DFT results

Formula	Space group	Case	measured	Theory	Work function [eV]
Ge3C	R3m	(11-20) surface, 7.2 Å film	-	GGA-PBE	4.26
TiNbCN (11-20)	R3m	4.6 Å slab	-	GGA-PBE	3.80
PdAuSn8	C222	(010) surface, 5.8 Å film	-	DFT-LDA	4.17
PdSe2	Pa-3	(001) surface, 12.7 Å film	PdSe2 (puckered pentagonal layered, Pbca): work function = 4.88 eV (film, 20 layers, Kelvin probe force microscopy)	GGA-PBEsol	4.88